Computed values

| crystal | symmetry | case | functional | calculated direct band gap [eV] | experimental value |
|---|---|---|---|---|---|
| MgSbS2I | C2/m, no. 12 | same cell size and shape as MgSbSe2I | r2SCAN+D3(BJ) | 1.345 | - |
| cubic inverse perovskite Ca3SiO | - | - | hybrid DFT (HSE06) | 0.524 | Ca3SiO (Pnma): band gap 0.87 eV (powder, diffuse reflectance) |
| ZnGaAsS | R3m, no. 160 | -0.8% (0001) biaxial strain | WC | 0.798 | - |
| C10H10Cl2CdN6O2 | P-1, no. 2 | +2.4% (001) biaxial strain | HSE06+D3 | 4.021 | - |